First-principles data

1. IrAl3 in P6_3/mmc, no. 194, Pd_Ir, x_Pd = 25%: r2SCAN a 4.289 Å, unit cell dimension c 7.724 Å, average distance from the impurity site to the 11 nearest atoms 2.678 Å, relative change in volume per atom 0.580 %
2. Sn3GeS4Se4, S_Se[0] (site 3 of 4) in a sheet, 36-atom supercell, referenced to the pure elements: PBEsol energy of formation -0.2 eV
3. Ru2Co5Cu5 in P3m1, no. 156, Au_Co (site 5 of 5), x_Au = 20%: HSE06 D(E) averaged from about 0.4 eV below to about 0.4 eV above EF 0.355 states/eV per atom, spin polarization P close to the Fermi level -24.15 %, net spin magnetic moment per cell 10.4 μ_B, maximum spin magnetic moment on a single atom 2.204 μ_B
4. (001)-oriented Pd4P surface in I4_1/a, no. 88, film 11.1 angstroms in thickness: mBEEF D(E) averaged from about 0.2 eV below to about 0.2 eV above EF 0.439 states/eV per atom
5. germanium disulphide in P4_2/nmc, no. 137: r2SCAN+D3(BJ) (remark: doubtful) k at 589 nm 0.029, k at 193 nm 2.091
6. delta-lithium aluminium oxide, Cd_Al, 1 in every 10 substituted: BEEF-vdW net spin magnetic moment per cell 0.999 μ_B, maximum spin magnetic moment on a single atom 0.202 μ_B
7. Sr2In in P31m, no. 157, Hg_In (6-fold site), 1 in every 9 substituted: PBEsol substitutional energy -0.2 eV
8. Pb3S2Se in P2_1/m, no. 11: PBEsol (remark: without LO-TO splitting) top zone-centre optical mode 222 cm-1
9. LaY2Cu2Al7 in C2/m, no. 12, Cu_i[0], 36-atom supercell, referenced to the pure elements: PET-OMat-S (machine-learned potential) energy of formation 2.2 eV
10. Rb2TeCl4I2 in I4/m: LDA bulk modulus 24 GPa
11. (110)-oriented half-Heusler VRuSb surface, film 12.7 angstroms in thickness: MVS E_vac − E_CBM 4.3 eV
12. Sn3PbSe2Te2 in Imm2, no. 44: PBEsol (remark: doubtful: the cell and its end members may not have kept one structure) ΔE_mix vs. I41/amd Pb2SeTe and I41/amd Sn2SeTe 3.438 meV/atom
13. YZrAs in I4/mmm, (100) surface, 6.1 Å film: HISS theoretical electronic band gap 0.0 eV
14. Mg5Pt6Al in Immm, no. 71, Pt_Mg[0] (site 2 of 3), 24-atom supercell, referenced to the pure elements: PET-MAD-S 1.6 (machine-learned potential) energy of formation 1.5 eV
15. magnesium hafnate in R-3, no. 148: DD-r2SCANH theoretical largest Eg near the Fermi energy 7.983 eV, theoretical highest occupied to lowest unoccupied eigenvalue gap 7.983 eV
16. Ca2TiSiSe2O12 in C2, no. 5: MS1 (remark: doubtful: it includes the strain energy of another functional's geometry) E_f -2.1 eV/atom
17. Hf3Ti2C5 in C2/m, no. 12, Ta_Ti, 1 in every 6 substituted: PBEsol substitutional energy -0.2 eV
18. Zr6CoAs2 in P31m, no. 157, V_Zr[0] (13-fold site), 27-atom supercell, referenced to the pure elements: SevenNet-l3i5 (machine-learned potential) energy of formation 2.1 eV
19. TiSi3C4 in Cm, no. 8: OFR2 (remark: doubtful) electron effective mass 0.50 mₑ
20. (100)-oriented GdScGe surface in I4/mmm, no. 139, film 4.2 angstroms in thickness: PBEsol nearest-neighbor distance averaged over all atoms 2.773 Å, geometric slab thickness excluding atomic radii 2.899 Å, minimum nearest-neighbour distance 2.695 Å
21. (111)-oriented AuCu3-type YbIn3 surface, film 7.9 angstroms in thickness: LDA electron work function 4.0 eV
22. Ba8IrO2 in P-1, no. 2, V_Ba[0] (4-fold site), cell size N_atoms = 33: HISS D(E) averaged from about 0.4 eV below to about 0.4 eV above EF 0.707 states/eV per atom
23. La4PdSn3 in Pmm2, neutral Sn vacancy (site 3 of 3), 32-atom cell: HSE06 D(E) averaged from about 0.4 eV below to about 0.4 eV above EF 0.682 states/eV per atom
24. germanium(II) iodide in P6_3mc, no. 186, ultrathin sheet, 4L: rev-vdW-DF2 theoretical lowest direct bandgap 2.116 eV; vs measured: bulk GeI2 (P-3m1): band gap 2.59 eV (optical measurement)